Simulation summary

When wurtzite GaAs is calculated with LDA, the bulk modulus is 74 GPa. Measurements on GaAs (cubic, F-43m) find a bulk modulus of 75 GPa. When Cd2SSe (space group P4/mmm) is calculated with r2SCAN, the bulk modulus is 76 GPa. We ran PBEsol on ScGa5Al2O12 (space group R3) and found that its cell volume per atom is 9.7 Å^3/atom. We ran r2SCAN on lanthanum palladium nickel oxide (La4PdNiO8) (space group C2/m, #12) (remark: not the ground state) and found that its total magnetic moment per atom is 0.14 Bohr magnetons per atom. When a nanosheet of niobium tungsten sulfide (NbW2S6) (ε_biax = -1% in plane) is calculated with r2SCAN+rVV10, the density of states within about 0.2 eV of the Fermi energy is 0.370 states/eV per atom. We ran PBE on CsCl-type LaHg and found that its cell volume per atom is 30.0 Å^3/atom. In the lab, it shows a volume of 28.85 Å³/atom (diffraction). We ran LDA on potassium telluride (K2Te) (space group Fm-3m, #225) (shear strain of +6.75% between the [001] and [110] directions) and found that its average nearest-neighbor distance is 3.368 angstrom, its minimum first-shell distance around K is 3.368 angstrom and its maximum distance from K to its first-shell neighbors is 3.481 angstrom. We ran rev-vdW-DF2 on InFeNP (space group Pmm2, #25) (-1.5% equibiaxial strain in (001)) and found that its density of states within about 0.2 eV of the Fermi energy is 0.461 states/eV per atom. When Ca6As2Cl3Br3 (space group Pmmm) is calculated with PET-OMAD-S (machine-learned potential) (remark: without LO-TO splitting), the maximum zone-center phonon frequency (no LO-TO splitting) is 234 cm-1. When Ge2SSe3 (space group C2) (+2% biaxial strain in the (100) plane) is calculated with revPBE, the E(ε) − E(0) is 0.544 meV atom⁻¹ and the half-trace of the in-plane stress tensor (compression negative) is 0.295 GPa. When yttrium lutetium oxide (YLuO3) (space group R3c, #161) (ε_[11-20] = +0.75%, uniaxial) is calculated with PBEsol, the E(ε) − E(0) is 0.491 meV atom⁻¹ and the uniaxial stress (tension positive) is 1.470 GPa. We ran HSE06@PBE on a nanosheet of BiNbS2Se2 (ε_biax = +3% in plane) (remark: doubtful) and found that its ionization potential (IP) is 5.88 eV. When intermetallic Fe3CoNi8 (space group Pmmm, #47) is calculated with MEAM (force field) (remark: without LO-TO splitting), the maximum zone-center phonon frequency (no LO-TO splitting) is 305 cm-1. We ran r2SCAN on lead zirconium titanium oxide (Pb2ZrTiO6) (space group P4/mmm, #123) (at 2.5 GPa) and found that its lattice parameter a is 4.054 angstrom, its cell parameter along the c axis is 8.026 angstrom, its calculated density is 8.178 g/cm³, its average nearest-neighbor distance is 2.140 angstrom and its minimum distance from Pb to any other atom is 2.776 angstrom. We ran PBE on SiNb2N3 (space group P-3m1, #164) (-1.2% equibiaxial strain in (0001)) and found that its density of states within about 0.4 eV of the Fermi energy is 0.319 states/eV per atom, its E(ε) − E(0) is 5.950 meV atom⁻¹ and its half-trace of the in-plane stress tensor (compression negative) is -8.037 GPa. We ran PET-OMAD-S (machine-learned potential) on Pt2Si (space group I4/mmm) (+0.5% biaxial strain in the (001) plane) and found that its wavenumber of the lowest-lying optical phonon at the Brillouin zone centre (negative if imaginary) is 157.4 cm-1.